First-principles data

* ordered PtGe0.5Si0.5 (010) surface (space group Pmc2_1), 6.0 Å film: GGA-PBEsol surface energy per unit area 1.92 J/m^2
* ScNbB2 (scandium niobium boride) (space group Pmn2_1), (100) face, 9.5 Å film: r²SCAN surface energy per unit area 2.55 J/m^2
* hcp Ru (space group P63/mmc), (10-10) surface, 9.4 Å film: GGA-PBE surface energy per unit area 3.00 J/m^2
* AuAlO2 (space group R-3m), (11-20) surface, 7.2 Å film: MACE-MPA-0 (machine-learned potential) surface energy per unit area 1.17 J/m^2
* chalcopyrite AgGaS2 (space group I-42d), (110) surface, 6.1 Å film: PET-MAD-S 1.6+D3(BJ) (machine-learned potential) surface energy per unit area 0.63 J/m^2
* palladium silicide (10-10) surface (space group P-62m), 11.3 Å film: GGA-PBE surface energy per unit area 1.40 J/m^2
* CrB-type nickel monoboride (001) surface, 5.9 Å film: GGA-PBEsol surface energy per unit area 2.83 J/m^2
* rock-salt CsCl (space group Fm-3m), (001) surface, 3.4 Å film: GGA-PBE surface energy per unit area 0.10 J/m^2
* C54 titanium digermanide (010) surface, 8.5 Å film: MACE-MPA-0 (machine-learned potential) surface energy per unit area 1.34 J/m^2
* rubidium auride (110) surface (space group Pm-3m), 11.9 Å film: RPBE (remark: doubtful: it includes the strain energy of another functional's geometry) surface energy per unit area 0.09 J/m^2
* Mo (space group Im-3m), (110) surface, 4.5 Å film: PET-MAD-S 1.6 (machine-learned potential) surface energy per unit area 2.83 J/m^2 [measured: Mo (Im-3m): mean surface energy 3 J/m²]
* CrB-type vanadium monoboride (001) surface (space group Cmcm), 5.9 Å film: MACE-MPA-0 (machine-learned potential) surface energy per unit area 3.77 J/m^2